First-principles data

Formula & Symmetry & Case & Functional & Remark & Result & measured \\
\hline
Gd–Si co-doped polar o-phase ZrO$_{2}$ (Pca2_1) with Gd on 12.5% and Si on 6.25% of cation sites, compensated by vacancies on 3.12% of O sites & - & no applied stress, one SQS realization with cell contents Zr$_{26}$Gd$_{4}$Si$_{2}$O$_{62}$ & LDA & not checked against measurements; the polar phase is strongly distorted & a lattice parameter 5.190 angstrom; cell parameter b 5.058 angstrom; unit-cell edge c 5.077 angstrom & - \\
YAuAl & Pnma & axes b < a < c & r²SCAN & - & unit-cell parameter a 7.200 angstrom; cell parameter along the b axis 4.454 angstrom; unit-cell edge length c 7.762 angstrom & - \\
Cd$_{3}$In & #221 & - & PBEsol & the lattice has imaginary phonons at 295 K in one or more functionals & unit-cell parameter a 4.4498 angstrom & - \\
(Lu + Ta)-doped rutile TiO$_{2}$ (8-f.u. cell, Ti sites substituted with 1 Lu and 1 Ta) & - & most stable of the configurations tested, unstressed, monoclinic Cm, axes as in ideal rutile with a ≤ b & r²SCAN+rVV10 & not checked against measurements & unit cell parameter a 4.663 angstrom; unit-cell edge length b 4.663 angstrom; cell parameter along the c axis 3.020 angstrom; cell volume divided by the number of formula units 32.82 Å³; maximum absolute deviation of the lattice angles α, β, γ from 90° 1.2 ° & - \\
lanthanum-doped Al$_{0.67}$Sc$_{0.33}$N, rocksalt phase, doping level 4.17% of cation sites & - & no applied stress, one SQS realization with cell contents Al$_{30}$Sc$_{16}$La$_{2}$N$_{48}$ & r²SCAN & not checked against measurements & a lattice parameter 4.294 angstrom & - \\
rutile TiO$_{2}$ supercell (8 formula units) containing 1 oxygen vacancy and 2 Y substituting for Ti & - & lowest-energy arrangement considered, (101) film with in-plane lattice parameters fixed to those of SnO$_{2}$, SG P1, axes as in ideal rutile & r²SCAN+rVV10 & not checked against measurements & unit cell parameter a 4.769 angstrom; unit-cell edge length b 4.756 angstrom; cell parameter along the c axis 3.140 angstrom; cell volume divided by the number of formula units 35.40 Å³; maximum absolute deviation of the lattice angles α, β, γ from 90° 6.1 ° & - \\
rock salt AlN with Ca on 16.7% of the cation sites and Ti on 16.7% of the cation sites & - & stress-free, one quasi-random Al32Ca8Ti8N48 cell & PBEsol & not checked against measurements & a lattice parameter 4.231 angstrom & - \\
Hf-doped wurtzite Al$_{0.75}$Sc$_{0.25}$N with Hf on 6.25% of cation sites and charge-compensating vacancies on 2.08% of cation sites & - & (0001) film, ε$_{xx}$ = ε$_{yy}$ = -1%, single SQS cell (Al$_{32}$Sc$_{12}$Hf$_{3}$N$_{48}$) & r²SCAN & not checked against measurements & a lattice parameter 3.244 angstrom; unit-cell edge c 4.997 angstrom & - \\
polar orthorhombic (Pca21) ZrO2 with Y on 12.5% of the cation sites and compensating vacancies on 3.12% of the O sites & - & (111) film at +2% biaxial strain, one quasi-random Zr28Y4O62 cell & PBEsol & not checked against measurements; the polar phase is strongly distorted; a more distorted form of the stress-free polar phase is lower & a lattice parameter 5.303 angstrom; cell parameter b 5.136 angstrom; unit-cell edge c 5.169 angstrom & - \\
wurtzite-type Al$_{0.83}$Sc$_{0.17}$N with charge-balanced vacancy concentrations of 2.08% on the cation sublattice and 2.08% on the N sublattice & - & no applied stress, one SQS realization with cell contents Al$_{39}$Sc$_{8}$N$_{47}$ & LDA & - & a lattice parameter 3.168 angstrom; unit-cell edge c 4.950 angstrom & - \\
BN & #194 & layered hexagonal structure & rev-vdW-DF2 & - & unit-cell parameter a 2.511 angstrom; unit-cell edge length c 6.542 angstrom & - \\
LiPd$_{2}$Sn & #225 & - & RPBE & the lattice has imaginary phonons at 295 K in one or more functionals & unit-cell parameter a 6.413 angstrom & a = 6.264 Å (diffraction) \\
wurtzite GaN with 16.7% Er on the cation sublattice & - & no applied stress, one SQS realization with cell contents Ga$_{40}$Er$_{8}$N$_{48}$ & HSE06 & not checked against measurements & a lattice parameter 3.288 angstrom; unit-cell edge c 5.249 angstrom & - \\
superlattice built from repeated rutile TiO$_{2}$/HfO$_{2}$ (001) bilayers & - & 3/3 cation-plane stacking, zero stress, Pm symmetry, ideal rutile axes a ≤ b & r²SCAN+rVV10 & not checked against measurements; functionals give different space groups & unit cell parameter a 4.711 angstrom; unit-cell edge length b 4.715 angstrom; cell parameter along the c axis 3.089 angstrom; cell volume divided by the number of formula units 34.30 Å³; maximum absolute deviation of the lattice angles α, β, γ from 90° 0.3 ° & - \\
polar orthorhombic (Pca21) Hf0.5Zr0.5O2 with Gd on 12.5% of the cation sites and compensating vacancies on 3.12% of the O sites & - & (111) film at +2% biaxial strain, one quasi-random Hf14Zr14Gd4O62 cell & PBEsol & not checked against measurements; the polar phase is strongly distorted & a lattice parameter 5.279 angstrom; cell parameter b 5.126 angstrom; unit-cell edge c 5.153 angstrom & - \\
zinc blende Al$_{0.75}$Sc$_{0.25}$N doped with 16.7% Ga on the cation sites & - & no applied stress, one SQS realization with cell contents Al$_{28}$Sc$_{12}$Ga$_{8}$N$_{48}$ & r²SCAN & - & a lattice parameter 4.517 angstrom & - \\